Simulation summary

rhombohedral Al1 Cu4 (10$\bar{1}$1) (space group R$\bar{3}$m, no. 166) (thickness t = 9.2 Å) was studied in PBE+D2 (remark: doubtful), where its density of states at the Fermi level equals 0.365 states/eV per atom. Sn at the Al position (SnAl) (site 2 of 2) in rhombohedral Al2 Ga1 In1 O6 (space group R3, no. 146) (1-in-8 replacement) was studied in r²SCAN+rVV10, where its calculated maximum bandgap in the neighbourhood of the Fermi energy equals 3.331 eV and its calculated HOMO-LUMO gap equals 0.000 eV. Within GGA-PBEsol, the neutral H interstitial ($\mathrm{H_{i}}$) in orthorhombic K1 O3 Ti1 (space group Pmm2, no. 25) (30-atom simulation cell, with respect to the elemental phases) is found to have an E$_{f}$ of -2.35 eV. tetragonal N3 Nb1 Ti2 (001) (space group I4/mmm, no. 139) (thickness t = 19.2 Å) was studied in DFT-LDA, where its DOS near E$_{F}$ (about ±0.2 eV) equals 0.429 states/eV per atom. A two-dimensional crystal of trigonal Se1 Te1 W1 (space group P$\bar{3}$m1, no. 164) (1-layer) was studied in HSE06@PBE, where its calculated smallest valence-to-conduction band gap at the same k-point equals 2.016 eV. rhombohedral Ga3 In1 Sb4 (11$\bar{2}$0) (space group R3m, no. 160) (thickness t = 6.7 Å) was studied in DFT-LDA, where its conduction band minimum below the vacuum level equals 4.57 eV. The (11-20) surface of InAlO3 (space group R3m) (8.1 Å film) was studied in HSE06@PBE, where its calculated band gap equals 3.18 eV. Mn substituting for Cu (next to 4 Cu and 8 Ni) in Cu3Ni5 (space group I4/mmm) (16.7% Mn) was studied in GGA-PBE (remark: doubtful), where its DOS near E$_{F}$ (about ±0.4 eV) equals 1.119 states/eV per atom and its electron spin polarization in an energy window around E$_{F}$ equals -35.57 %. α-TeO$_{2}$ was studied in GGA-PBEsol, where its E$_{f}$ equals -1.12 eV atom⁻¹. When it is measured, the formation enthalpy is -322.7 kJ/mol (298.15 K). TiMoC (space group I-4m2) was studied in GGA-PBEsol, where its V/N equals 12.6 Å³/atom. β-LiAl (110) (space group Fd$\bar{3}$m, no. 227) (thickness t = 15.7 Å) was studied in GGA-PBE (remark: doubtful), where its DOS near E$_{F}$ (about ±0.2 eV) equals 0.196 states/eV per atom. Within r²SCAN+D4, a neutral Al self-interstitial ($\mathrm{Al_{i}}$) in tetragonal Al5 Bi1 Sb4 (space group I$\bar{4}$m2, no. 119) (50-atom simulation cell, with respect to the elemental phases) (remark: doubtful: it includes the strain energy of another functional's geometry) is found to have an E$_{f}$ of 2.30 eV.